DFT results

When gamma′-Fe4C is calculated with PBE, the formation energy from the elements is 0.08 eV/atom. When W2MoO9 (space group Cmmm, orthorhombic) is calculated with PBEsol, the cell volume per atom is 15.0 Å3/atom. We ran PBE on Nb2C (space group P-3m1, trigonal) and found that its unit-cell parameter a is 3.132 Å, its unit-cell parameter c is 4.980 Å, its density is 7.766 g/cm3, its mean nearest-neighbour distance is 2.194 Å, its shortest C–neighbor distance in the first coordination shell is 2.194 Å and its longest C–X distance (X = first-shell neighbor) is 2.194 Å. When it is measured, a = 3.122, c = 4.964 Å (Mo2C type) and the density is 7.85 g/cm³ (Mo2C type, x-ray). We ran r2SCAN on defect chalcopyrite CdAl2S4 (space group I-4) (+2.4% biaxial strain in the (110) plane) and found that its unit-cell parameter c is 10.39 Å, its density is 2.983 g/cm3, its mean nearest-neighbour distance is 2.305 Å, its shortest Al–neighbor distance in the first coordination shell is 2.263 Å, its longest Al–X distance (X = first-shell neighbor) is 2.278 Å and its strain perpendicular to the (110) plane is -1.540 %. As measured, unstrained CdAl2S4 (defect chalcopyrite, I-4) has a density of 3.04 g/cm³ (298 K). As measured, unstrained CdAl2S4 (tI14 defect sphalerite superstructure, I-4) has a = 5.56, c = 10.32 Å. We ran PET-MAD-S 1.6 (machine-learned potential) on SnGe7 (space group Cm, monoclinic) (at 1 GPa) and found that its cell volume per atom is 24.1 Å3/atom. We ran rev-vdW-DF2 on SnReSe4 (space group P2/m, monoclinic) (remark: doubtful: the run may have ended in a false, metastable or unconverged electronic or spin state) and found that its unit-cell parameter a is 5.576 Å, its lattice parameter b is 3.623 Å, its unit-cell parameter c is 6.903 Å, its density is 7.403 g/cm3, its mean nearest-neighbour distance is 2.556 Å and its ∠(a, c) of the conventional cell is 92.98 deg. When cubic SrTiO3 (space group Pm-3m, cubic) is calculated with PBEsol (remark: without LO-TO splitting), the top zone-centre optical mode is 536 1/cm. Measurements on it find a highest zone-centre phonon of 546 cm⁻¹ (cubic perovskite, earlier experimental reports). When HfZr2S6 (space group P-3m1, trigonal) (+2.25% shear strain between [1-100] and [11-20]) is calculated with r2SCAN+D3(BJ), the computed E_g^dir is 1.722 eV. When KLiCu2Br6 (space group I-4m2, tetragonal) (at 1.5 GPa) is calculated with PBEsol, the N(E) within ~0.2 eV of E_F is 0.262 states/eV per atom. When SiC (space group P-6m2, hexagonal) is calculated with r2SCAN (remark: doubtful: it includes the strain energy of another functional's geometry), the formation energy from the elements is 1.12 eV/atom. Experimentally, SiC (phase not stated) has a formation enthalpy of -65.3 kJ/mol (298 K, marked uncertain). When InScN2 (space group P3m1) is calculated with GW (G0W0@PBE), the computed band gap is 2.12 eV. We ran PBEsol on Y6ScGaN8 (space group P2/m) (+2.4% biaxial strain in the (001) plane, other dimensions held) and found that its strain energy E_s is 19.58 meV per atom and its average in-plane stress (tensile positive) is 9.395 GPa.